First-principles data

TaNi6Cd [P4/mmm, no. 123] (-2% biaxial strain in the (001) plane) was studied in HSE06, where its calculated E_gap equals 0.00 eV.
Within PBEsol, BiNbO4 [P-1] (+1% biaxial strain in the (010) plane) is found to have a cell volume per atom of 13.6 A^3/atom. In experiments on unstrained BiNbO4 (P-1), the volume is 13.55 Å³/atom (diffraction).
Within SCAN+rVV10, TiGe [Cmmm, no. 65] (on the lattice of TiSi) is found to have a near-Fermi-level density of states (DOS, window half-width ≈ 0.2 eV) of 0.477 states/eV per atom.
Within HSE06, KAgHgS2 [C2/m] is found to have a cell volume per atom of 28.0 A^3/atom.
Within B3PW91, CaN6 [Fddd, no. 70] (-3.6% biaxial strain in the (100) plane) is found to have a calculated min. direct gap of 4.935 eV.
Within MACE-MPA-0 (machine-learned potential), Ca2Al3GaSe8 [Pm, no. 6] is found to have a cell volume per atom of 26.2 A^3/atom.
Within PBEsol+DMFT, Cr5Ir [P4/mmm] (at 8 GPa) is found to have a maximum dynamically screened moment of a d shell in the paramagnetic state of 0.388 Bohr magnetons, a maximum instantaneous local moment of a d shell of 1.994 Bohr magnetons and a quasi-particle mass in units of the bare band mass of 1.286.
Cu5AgSe [P4/mmm] was studied in optB88-vdW, where its near-Fermi-level density of states (DOS, window half-width ≈ 0.2 eV) equals 0.368 states/eV per atom.
Within SevenNet-l3i5 (machine-learned potential), MoAu5 [Cmmm, no. 65] (remark: not the ground state) is found to have a cell volume per atom of 18.0 A^3/atom.
MgCd5Se3Te3 [Pm, no. 6] was studied in LDA, where its calculated min. direct gap equals 0.249 eV.
CuSiO3 [R3c, no. 161] was studied in mBEEF, where its maximum site-projected spin moment equals 0.649 Bohr magnetons.
NbNi4 [R-3m, no. 166] was studied in PBEsol, where its calculated E_gap equals 0.00 eV.
Ir3Co4Ni [P4mm, no. 99] was studied in MACE-MPA-0 (machine-learned potential), where its cell volume per atom equals 12.4 A^3/atom.
Ge-I was studied in PBEsol, where its cell volume per atom equals 23.0 A^3/atom. Experimentally, it has a volume of 22.64 Å³/atom (298 K, diffraction).
Within vdW-DF2, TiBiO3 [R-3c, no. 167] is found to have a cell volume per atom of 13.1 A^3/atom.
Fe14CoPb [Cmmm] was studied in PET-OMat-S (machine-learned potential), where its G_H equals 68.01 GPa, its Young's modulus (Voigt–Reuss–Hill average) equals 174.2 GPa, its ν_H equals 0.281, its v_L (polycrystal) equals 5.021 km s⁻¹, its polycrystalline transverse sound velocity equals 2.773 km s⁻¹ and its Θ_D (elastic) equals 398.5 K.
Al4GaNP4 [Imm2, no. 44] (-2% uniaxial strain along [001]) was studied in GFN1-xTB (tight binding), where its strain energy E_s equals 1.561 meV atom⁻¹ and its stress along the uniaxial loading direction (positive for tension) equals -1.245 GPa.
Within vdW-DF3-opt2, SnAl2C [R-3m, no. 166] is found to have a near-Fermi-level density of states (DOS, window half-width ≈ 0.2 eV) of 0.258 states/eV per atom and a mean Fermi speed of 9.993 10⁵ m/s.
Within SCAN0, C24H28N2O4 [C2/c, no. 15] is found to have a calculated E_gap of 3.23 eV.
XeF4 [I4/m, no. 87] (at 8 GPa) was studied in GW (G₀W₀@PBEsol), where its calculated min. direct gap equals 6.379 eV.
CaTi2O5 [P-1] was studied in r2SCAN, where its ΔH_f equals -3.40 eV atom⁻¹.
Ga3Al2AsNP3 [C222_1, no. 20] (+0.5% biaxial strain in the (001) plane) was studied in PBEsol, where its cell volume per atom equals 18.4 A^3/atom.
rhombohedral Sb2Te3 [R-3m, no. 166] (+3.38% shear strain between [1-100] and [0001]) was studied in r²SCAN+D3(BJ), where its strain energy E_s equals 2.096 meV atom⁻¹ and its tangential stress equals 0.558 GPa.
Within PBEsol, HgZn6Te7 [R3m, no. 160] is found to have a directionally averaged hole effective mass (harmonic mean) of 0.197 m_0.
Within MACE-MPA-0 (machine-learned potential), TiFe2Al [P4/mmm, no. 123] is found to have a ΔH_f of -0.38 eV atom⁻¹.
Within r2SCAN, Hf2Nb3N4 [P-3m1, no. 164] is found to have a cell volume per atom of 12.1 A^3/atom.
Within LAK, In6GaBi [P4/mmm] (+3% biaxial strain in the (100) plane) is found to have a near-Fermi-level density of states (DOS, window half-width ≈ 0.2 eV) of 0.419 states/eV per atom.
LaLuAl2O6 [P-3m1, no. 164] (at 10 GPa) was studied in DD-RSH-CAM, where its calculated E_gap equals 6.74 eV.
Within r²SCAN+SOC, Ga4Al3N4As3 [Imm2, no. 44] is found to have a ΔH_f of -0.59 eV atom⁻¹.
In2GaAlSe4 [I-4] was studied in PBEsol, where its directionally averaged hole effective mass (harmonic mean) equals 0.520 m_0.
Within r2SCAN, LiMg2AlSe4 [I-4, no. 82] is found to have a cell volume per atom of 24.6 A^3/atom.
Bi2GaS4I [C2/m, no. 12] was studied in BLYP (remark: doubtful), where its directionally averaged hole effective mass (harmonic mean) equals 0.923 m_0.